[PET-OMat-S (machine-learned potential)] Cu3Co4Si in I4/mmm (remark: without LO-TO splitting): maximum zone-center phonon frequency (no LO-TO splitting) = 327 cm-1
[SCAN] Zr8C4O in P-4m2 (remark: doubtful: it includes the strain energy of another functional's geometry): formation enthalpy = -1.1 eV per atom
[PBEsol] Co4TiGe3 in I4/mmm: magnetic moment per atom = 0.3 μB/atom
[r²SCAN] Sc4P2SbAsO16 in Immm, +2.4% uniaxial strain parallel to [010]: lattice parameter a = 6.365 Å, b lattice parameter = 6.838 Å, cell parameter along the c axis = 11.67 Å, density = 4.541 g cm⁻³, ⟨dNN⟩ = 1.815 Å, minimum first-shell coordination distance d_min of Sb = 1.900 Å
[EV93] HgAg2SiSeTe3 in P1 (remark: doubtful): hole conductivity effective mass (directional harmonic mean) = 0.390 m0
[r²SCAN] Cr2MnSiSe6 in R3: maximum site-projected spin moment = 4.402 μB
[r²SCAN] YO2 in I4_1/amd: DOS within ~0.2 eV of EF = 2.103 states/eV per atom, energy per atom referenced to the C2/m structure = 601.6 meV atom⁻¹
[r²SCAN] Zr3Pd2NiAl3 in P-62m, +0.5% uniaxial strain along [11-20]: atomic volume = 17 Å³/atom
[r²SCAN] orthorhombic LaTiO3 in Pnma, +0.8% uniaxial strain along [001]: atomic volume = 12 Å³/atom [lab value: unstrained LaTiO3 (Pnma): volume = 12.52 Å³/atom (diffraction)]
[PET-OMAD-S (machine-learned potential)] SnSi4C in Imm2, -3.6% (001) biaxial strain, out-of-plane dimension fixed: E_strained − E_unstrained = 34.18 meV atom⁻¹, average in-plane stress (tensile positive) = -8.966 GPa
[r²SCAN] Ba2SrAs2 in P-3m1: formation enthalpy = -1.3 eV per atom
[PBEsol] Zn2Hg4S3Te3 in P3m1: incompressibility = 52 GPa
[rVV10] C11H15CuCl2N2O2 in P1, at 4 GPa (remark: doubtful: the cell isn't fully relaxed; without LO-TO splitting): maximum zone-center phonon frequency (no LO-TO splitting) = 3332 cm-1
[LAK] TiWS2Se2 in P3m1 (remark: doubtful: it includes the strain energy of another functional's geometry): formation enthalpy = -0.9 eV per atom
[r²SCAN] CaAl2Sb2 in R-3m: density = 3.924 g cm⁻³, ⟨dNN⟩ = 2.755 Å, lattice parameter a = 4.315 Å, cell parameter along the c axis = 26.58 Å, average distance from the Sb site to its 3 nearest neighbors = 2.722 Å
[r²SCAN] Sn2MgCaP4 in I-4: formation enthalpy = -0.5 eV per atom
[optB88-vdW] Sn4LiKBr10 in I422, at the lattice parameters of KLiSn4I10: hole conductivity effective mass (directional harmonic mean) = 2.340 m0
[r²SCAN] NiPt2Mn3Fe2 in Pmm2: spin polarization ratio near the Fermi energy = -53.53 %, maximum site-projected spin moment = 3.822 μB
[SevenNet-0 (machine-learned potential)] SrBa3Ge2O6 in P-3m1: atomic volume = 19 Å³/atom
[M06-HF] aluminum tetraoxycarbide in Cmc2_1, +2% (001) biaxial strain, out-of-plane dimension fixed: computed band gap = 10.1 eV
[HSE06] Mo2W5Nb in P4/mmm: computed band gap = 0.0 eV
[HSE06+D3(BJ)] C20H10N2 in P-1, under 3 GPa pressure: computed band gap = 1.3 eV
[MS0] Ni7Al in I4/mmm (remark: doubtful: it includes the strain energy of another functional's geometry): formation enthalpy = -0.2 eV per atom
[r²SCAN] NbIrCuAl5 in P3m1: atomic volume = 16 Å³/atom